Calculated properties

Task: estimate the PBEsol+D3(BJ) result for a two-dimensional (2D) nanosheet of As2Se3 (space group P-3m1, trigonal) (2L).
Answer: me* 0.09 m_e

Task: estimate the hybrid DFT (HSE06) result for neutral Br_Pb (site 2 of 2) in KNaPb2Br6 (space group R3, rhombohedral) (30 atoms per supercell).
Answer: computed widest gap in the density of states around EF 2.444 eV and computed energy separation between the highest filled and lowest empty states 0.000 eV

Q: What does rVV10 give for MoO3-II (space group P21/m)?
A: The lattice parameter along the a axis is 3.944 Å, the length of lattice vector b is 3.715 Å and the c is 7.243 Å.
Experimentally, it has a = 3.954, b = 3.687, c = 7.095 Å (on the paper's own axes).

Q: What does DFT-PBEsol give for Al_Ge in C11b MoGe2 (1 out of 18)?
A: The ΔE_sub is -0.33 eV.

Task: estimate the DFT (LDA) result for the (100) facet of MgLaAgSi2 (space group I-4m2, tetragonal) (film 8.5 angstroms in thickness) (remark: doubtful: it includes the strain energy of another functional's geometry).
Answer: surface formation energy 1.37 J m-2

Task: estimate the rev-vdW-DF2 result for neutral V_In (site 3 of 5) in In5SnSb3Te (space group P1, triclinic) (30-site supercell, all Δμ = 0 relative to the elemental phases) (remark: doubtful: it includes the strain energy of another functional's geometry).
Answer: ΔEf 1.01 eV

Q: What does hybrid DFT (HSE06) give for V3C (space group Pnma, orthorhombic) (remark: doubtful: it includes the strain energy of another functional's geometry)?
A: The ΔHf is -0.45 eV atom⁻¹.

Task: estimate the DFT-PBEsol result for FeCu2Ga3 (space group P4/mmm, tetragonal).
Answer: mean atomic volume 12.6 Å³ per atom

Q: What does HSE06+D3 give for AlPS4 (space group C2/m, monoclinic)?
A: The computed band gap Eg is 3.17 eV.

Task: estimate the hybrid DFT (HSE06) result for Pt_Ni (next to 2 In, 6 Ni and 3 Sb) in Ni6In2SnSb (space group P-6m2, hexagonal) (1 out of 24).
Answer: DOS near EF (about ±0.4 eV) 0.404 states/eV per atom

Task: estimate the DFT (LDA) result for ordered ZnTe0.25Se0.75 (space group R-3m, rhombohedral).
Answer: me* 0.18 m_e

Q: What does DFT (r2SCAN) give for Zr4NbZn5 (space group P4/mmm, tetragonal)?
A: The lattice parameter along the a axis is 3.373 Å, the c is 15.71 Å, the ρ is 7.292 g/cm³, the ⟨dNN⟩ is 2.844 Å and the shortest nearest-neighbor distance is 2.761 Å.